At the r²SCAN+D4 level, (SBrF2)(BF4) (Pnma) shows a volume per atom of 16 Å³/atom.

At the HSEsol level, CdGaSiN3 (Cc) shows a volume per atom of 11 Å³/atom.

According to r²SCAN0, LiSrAlF6 (LiSAF) (F-43m) has a volume per atom of 12 Å³/atom.

According to r2SCAN meta-GGA, CsLu3As2Se2 (R-3m) has a volume per atom of 27 Å³/atom.

According to r2SCAN meta-GGA, Li3YCl6 (P-31m) has a volume per atom of 23 Å³/atom.

At the r2SCAN meta-GGA level, Nb2ZnSi (I4/mcm) shows a volume per atom of 16 Å³/atom.

At the r²SCAN+rVV10 level, BaZnF4 (I41/a) shows a volume per atom of 16 Å³/atom. In the lab, BaZnF4 (Cmc21) shows a volume of 14.81 Å³/atom (100 K, diffraction).

According to r2SCAN meta-GGA, YFe2H3 (R-3m) has a volume per atom of 10 Å³/atom.

According to r²SCAN+U, Li2Ni3RuO8 (Pm) has a volume per atom of 10 Å³/atom.

At the DFT (PBE) level, LaLu2O4Cl (Cmcm) shows a volume per atom of 16 Å³/atom.

At the r²SCAN+rVV10 level, FeNbTe2 (P3m1) shows a volume per atom of 25 Å³/atom. Experimentally, FeNbTe2 (Pmna) has a volume of 22.38 Å³/atom (diffraction).

At the r²SCAN+D4 level, (PBr3)(P4O9) (R3m) shows a volume per atom of 20 Å³/atom.